compound & space group & case & theory & remark & result & measured \\
\hline
YScO$_{3}$ & R$\bar{3}$c & - & DFT (r2SCAN) & - & average electron effective mass 0.73 m_e & - \\
AlMo & Cmmm & - & DFT (PBE) & - & V/N 15.3 Å3/atom & - \\
silver subfluoride (Ag$_{2}$F) & - & - & WC & - & D(E) averaged from about 0.2 eV below to about 0.2 eV above E$_{F}$ 0.130 states/eV per atom & - \\
NiCd3 & Pm-3m & on the lattice of PdCd3 & DFT (PBE) & - & bulk modulus B$_{0}$ 68 GPa & - \\
Fe$_{4}$Pd & R$\bar{3}$m & - & MACE-MPA-0 (machine-learned potential) & without LO-TO splitting & ω$_{max}$(Γ) 210 1/cm & - \\
ordered InTe$_{0.5}$Se$_{0.5}$ & - & 2D slab & PET-OMat-S (machine-learned potential) & - & lowest Γ-point phonon frequency excluding acoustic modes (imaginary reported as negative) 33.43 1/cm & - \\
rutile GeO$_{2}$ & - & [001] axis strained by +1.5%, remaining dimensions unchanged & DFT (PBEsol) & - & theoretical energy gap 1.29 eV & unstrained GeO2 (rutile, P42/mnm): band gap 4.68 eV (10 K, optical absorption) \\
α-V2O5 & Pmmn & -1.5% biaxial strain in the (100) plane & DFT (LDA) & doubtful: it relaxed to a cell whose proportions differ from the given one's by over 8% & hole effective mass (harmonic mean over directions) 1.690 m_e; strain energy E$_{s}$ 3.332 meV/atom; mean in-plane stress (negative in compression) -2.930 GPa & - \\
Sc$_{3}$Y$_{3}$AlN$_{7}$ & Cm & - & DFT (r2SCAN) & - & ΔE$_{f}$ -1.90 eV/atom & - \\
SiC & P6$_{3}$/mmc & - & DFT (PBEsol) & - & D(E) averaged from about 0.2 eV below to about 0.2 eV above E$_{F}$ 0.123 states/eV per atom; total-energy difference E − E_R3m 723.8 meV/atom & - \\
LuKTe$_{2}$ & I4/mcm & - & SevenNet-0 (machine-learned potential) & - & lowest Γ-point phonon frequency excluding acoustic modes (imaginary reported as negative) 41.04 1/cm & - \\
matlockite-type SrFCl & - & uniaxial strain ε = +1.5% along [100] & DFT (LDA) & - & average electron effective mass 0.55 m_e & - \\
ordered Sn$_{0.5}$Si$_{0.5}$O$_{2}$ & Cmmm & in the SnGeO$_{4}$ lattice & DFT (PBEsol) & - & bulk modulus B$_{0}$ 160 GPa & - \\
SnV$_{2}$CGe$_{2}$ & I$\bar{4}$m2 & - & DFT (PBEsol) & - & V/N 17.4 Å3/atom & - \\
TiGeSi$_{2}$O$_{8}$ & Immm & under biaxial strain of +2% in the (100) plane, other dimensions fixed & DFT (LDA) & - & theoretical E$_{g}$^dir 1.465 eV & - \\
PbHg3SeTe3 & P4/mmm & - & DFT (PBEsol) & - & V/N 27.6 Å3/atom & - \\
V4S7Se & R3m & - & PET-OMat-S (machine-learned potential) & - & ΔE$_{f}$ -0.78 eV/atom & - \\
TaNbS$_{2}$Se$_{2}$ & - & 2D slab & DFT (PBE) & - & D(E) averaged from about 0.2 eV below to about 0.2 eV above E$_{F}$ 0.704 states/eV per atom & - \\
CsPbI$_{2}$Br & Pmmm & P21/m starting geometry & revPBE+D3(BJ) & - & total-energy difference E − E_Pmmm -0.01 meV/atom & - \\
CaGa$_{2}$As$_{2}$ & R$\bar{3}$m & uniaxial strain ε = +2% along [11$\bar{2}$0] & PET-OMAD-S (machine-learned potential) & - & strain energy E$_{s}$ 2.551 meV/atom; uniaxial stress σ (positive in tension) 1.778 GPa & - \\
InGaScAlO$_{6}$ & Cm & under biaxial strain of +2.4% in the (001) plane & DFT (r2SCAN) & - & theoretical energy gap 3.16 eV & - \\
ordered W$_{0.5}$Mo$_{0.5}$S$_{2}$ & P$\bar{6}$m2 & under biaxial strain of +2.4% in the (0001) plane, other dimensions fixed & PBEsol+SOC & - & hole effective mass (harmonic mean over directions) 0.612 m_e & - \\
Al$_{4}$GaP$_{4}$Sb & Cm & under biaxial strain of -4.5% in the (001) plane, other dimensions fixed & GFN1-xTB (tight binding) & - & strain energy E$_{s}$ 51.07 meV/atom; mean in-plane stress (negative in compression) -9.107 GPa & - \\
Sn4C3Ge & P3m1 & - & rVV10 & - & crystal density 6.142 g/cm^3; mean nearest-neighbor separation 2.285 Å; lattice parameter a 3.757 Å; c-axis lattice parameter 12.91 Å; d$_{avg}$ (Sn site to first-shell neighbours) 2.266 Å & - \\
Sc$_{3}$MnO$_{6}$ & Cmc2$_{1}$ & - & PBE+U & - & total magnetic moment per atom 0.00 Bohr magnetons per atom & - \\
Hf$_{2}$TiVSi$_{4}$ & Pmm2 & - & DFT (r2SCAN) & - & D(E) averaged from about 0.2 eV below to about 0.2 eV above E$_{F}$ 0.554 states/eV per atom & - \\
Sb$_{2}$AlP$_{3}$ & P$\bar{3}$m1 & - & DFT (LDA) & - & D(E) averaged from about 0.2 eV below to about 0.2 eV above E$_{F}$ 0.351 states/eV per atom & - \\
Cd$_{2}$PbSe$_{3}$ & I$\bar{4}$m2 & - & DFT (PBE) & - & V/N 33.0 Å3/atom & - \\
Ta2O5 & Pmm2 & - & PBE0@PBE & - & theoretical E$_{g}$^dir 5.103 eV & Ta2O5 (Amm2): band gap 4.0 eV (powder, diffuse reflectance) \\
Ga$_{2}$AlP$_{3}$ & I$\bar{4}$m2 & under biaxial strain of -1.5% in the (001) plane & DFT (PBEsol) & - & theoretical E$_{g}$^dir 1.742 eV & - \\
ZrVS$_{2}$Se$_{2}$ & Pm & - & PBE+D3(BJ) & - & total magnetic moment per atom 0.18 Bohr magnetons per atom & - \\
K$_{2}$HgF$_{2}$Cl$_{2}$ & I4/mmm & - & rVV10 & - & average electron effective mass 0.62 m_e & - \\